Simulation summary

Q: What does HSE give for NbReO6 (P21/m)?
A: The calculated band gap is 1.71 eV.

Task: estimate the r²SCAN result for Ti3SnB4 (Pmmm).
Answer: magnetic moment per atom 0.00 μ_B/atom

Task: estimate the HSE result for Lu2O2(SO3) (Cc).
Answer: calculated smallest direct gap 6.52 eV

Q: What does a Pourbaix diagram (r²SCAN+rVV10, with tabulated energies of ions and oxides) give for YMn4Ga2Ge2 (I4/mmm) (pH: 7)?
A: The aqueous decomposition free energy ΔG_pbx at 1.23 V and pH 7 is 5.23 eV per atom, the proportion of atoms other than O and H forming aqueous or gaseous species at 1.23 V and pH 7 is 22 % and the Pilling–Bedworth ratio for the O-containing solids formed at pH 7 and 1.23 V is 1.4.